With PBE0, we obtain for TiHfCa2O6 in I4/m, No. 87 (at 3 GPa) a calculated lowest direct bandgap of 5.387 eV.

With GW (G0W0@r2SCAN), we obtain for arsenic trichloride (AsCl3) in P21/c, No. 14 (at 8 GPa) a calculated lowest direct bandgap of 4.349 eV.

With GW (G0W0@r2SCAN), we obtain for C14H16Cl2N2O6 in P-1, No. 2 (at 1 GPa) a calculated lowest direct bandgap of 4.021 eV.

Calculations on C6H16Cu2N2O12 in P-1, No. 2 (at 1 GPa) with r2SCAN+D3(BJ) yield a calculated lowest direct bandgap of 0.486 eV.

With WC, we obtain for hexagonal WSi2 in P6222 (+2% uniaxial strain along [0001], other dimensions held) (remark: doubtful: the gap is so narrow that the bands may be crossed or inverted) a calculated lowest direct bandgap of 0.644 eV.

With QSGW, we obtain for In3GaP2As2 in Cmm2 a calculated lowest direct bandgap of 1.221 eV.

With WC, we obtain for GaAuNa2F6 in C2/m, No. 12 (+0.5% (100) biaxial strain) a calculated lowest direct bandgap of 3.136 eV.

With N12, we obtain for sulfur trioxide (SO3) in P-421c, No. 114 (at 1 GPa) a calculated lowest direct bandgap of 5.764 eV.

Calculations on Sc2Y5LaO12 in P1, No. 1 (at 3 GPa) with PBEsol yield a calculated lowest direct bandgap of 4.499 eV.

With HSE06+D3(BJ), we obtain for C34H22S4 in C2/m a calculated lowest direct bandgap of 1.242 eV.

Calculations on cubic lanthanum aluminate in Pm-3m, No. 221 (-2% (001) biaxial strain) with GW (G0W0@PBE) yield a calculated lowest direct bandgap of 4.676 eV. When unstrained LaAlO3 (R-3c) is measured, the band gap is 5.6 eV (single crystal, optical measurement).

With M06-SX, we obtain for C2H6Zn in P21/c (at 2 GPa) a calculated lowest direct bandgap of 5.886 eV.

Calculations on orthorhombic silicon diselenide (-3% (001) biaxial strain) with HSE06@PBE yield a calculated lowest direct bandgap of 2.784 eV.

With r2SCANh, we obtain for GeBr3 in R-3, No. 148 a calculated lowest direct bandgap of 3.871 eV.

Calculations on C4H6Se4 in P21/c, No. 14 (at the lattice parameters of C4H6S4) with r2SCAN+D3(BJ) yield a calculated lowest direct bandgap of 0.581 eV.

With HSE06, we obtain for InCs2Sb in P21/m, No. 11 (under uniaxial strain of -0.5% in the [010] direction) a calculated lowest direct bandgap of 0.805 eV, a harmonic average of the effective mass of holes over crystal directions of 1.248 mₑ, a ΔE vs. the undeformed cell of 0.107 meV per atom and a uniaxial tensile stress (negative in compression) of -0.140 GPa.